The (001) facet of La₃Ga₄ (Immm, #71) was studied in r2SCAN, where its workfunction equals 2.37 eV.
Within r²SCAN+rVV10, the (103) facet of Zr₂Si (dizirconium silicide) (I4/mcm, #140) is found to have a surface energy σ of 2.47 J m-2.
Experimentally, Bi2MnTe4 (R-3m) has an ordered moment of 4.04 μB (for Mn, 10 K, neutron powder diffraction). Bi₂MnTe₄ (manganese bismuth telluride) (R3̄m, #166) was studied in rev-vdW-DF2, where its maximum atomic magnetic moment μ_max equals 4.21 μB, its saturation magnetisation μ_0M_s equals 0.00 T and its min(E_non-FM) − EFM equals -19 meV per magnetic atom.
The (310) surface of Zr4TaAl3 (I4/mcm) was studied in PBEsol, where its surface energy σ equals 2.06 J m-2.